DFT results

| Crystal | Space group | Case | Functional | Result | experiment |
|---|---|---|---|---|---|
| LaSnGe | Cmcm | - | r2SCAN, from the optical spectrum | intraband plasma frequency 4.12 eV | - |
| kyawthuite (BiSbO4) | C2/c | - | QSGW with the vertex | bandgap E_g (QSGW + vertex) 5.18 eV; minimum direct band gap from QSGW with vertex corrections 5.51 eV | - |
| SnP2Se6 | R3 | - | optB86b-vdW | ΔH_f -0.1 eV atom⁻¹ | - |
| Nb6Ni16Si7 | Fm-3m | - | DFT (r2SCAN) | crystallographic density D_x 8.08 g/cm^3; signed distance to the hull of all other phases (positive above) -61 meV per atom; cohesive energy of the solid 5.63 eV atom⁻¹; density of states at the Fermi energy 0.63 per eV per atom | - |
| Na2HfSi2O7 | P-1 | temperature: 300 | Boltzmann equation in the hybrid HSE06 | average κ_L at 300 K (HSE06, BTE) 2.19 W m-1 K-1; LTC in the most thermally resistive direction at 300 K from the phonon Boltzmann equation at the HSE06 level 1.97 W m-1 K-1; highest-to-lowest directional ratio of lattice thermal conductivity κ_l at 300 K obtained by solving the BTE with HSE06 1.23; mean ratio of phonon linewidth to phonon frequency at 300 K from the Boltzmann equation with HSE06 force constants 3.54 %; fractional contribution of the wave-like channel to κ_ph at T = 300 K (BTE, HSE06 force constants) 20.37 % | - |
| Sc2Mo | Cmcm | - | r2SCAN, from the optical spectrum | intraband plasma frequency 2.30 eV | - |
| tetragonal barium tungstate | - | - | DFT (r2SCAN) | phononic thermal conductivity κ_ph parallel to the crystallographic a axis at 300 K from the BTE at the r2SCAN level 2.64 W m-1 K-1; κ_lat,b (300 K, BTE, r2SCAN) 2.64 W m-1 K-1; κ_ph ∥ c (300 K, BTE, r2SCAN) 2.23 W m-1 K-1; cutoff MFP giving half of the total lattice thermal conductivity at 300 K by the BTE with the r2SCAN meta-GGA 20.4 nm; lattice contribution to the thermal conductivity at 300 K (directional average, single isotope per element, r2SCAN + BTE) 2.51 W m-1 K-1; 4-phonon to total scattering rate ratio for heat-carrying modes (phonon BTE, r2SCAN, 300 K) 9.0 % | thermal conductivity 2.32 W/(m K) (in the basal plane, at 323 K, by the laser flash method, on a single crystal), thermal conductivity 2.256 W/(m K) (single crystal, along c, 323.15 K, laser flash diffusivity with measured specific heat and density) |
| BeSiAsP | Cc | - | Boltzmann equation in r2SCAN | off-diagonal share of the lattice thermal conductivity at 300 K from r2SCAN Boltzmann transport 0.00 %; ratio of the largest to the smallest principal lattice thermal conductivity at 300 K calculated with r2SCAN 1.09; lattice thermal conductivity along the least conductive direction at 300 K (r2SCAN) 73.46 W m-1 K-1; average frequency-normalised phonon broadening at 300 K at the r2SCAN level 0.3 %; directionally averaged lattice thermal conductivity κ_L at 300 K from the r2SCAN phonon BTE 76.13 W m-1 K-1 | - |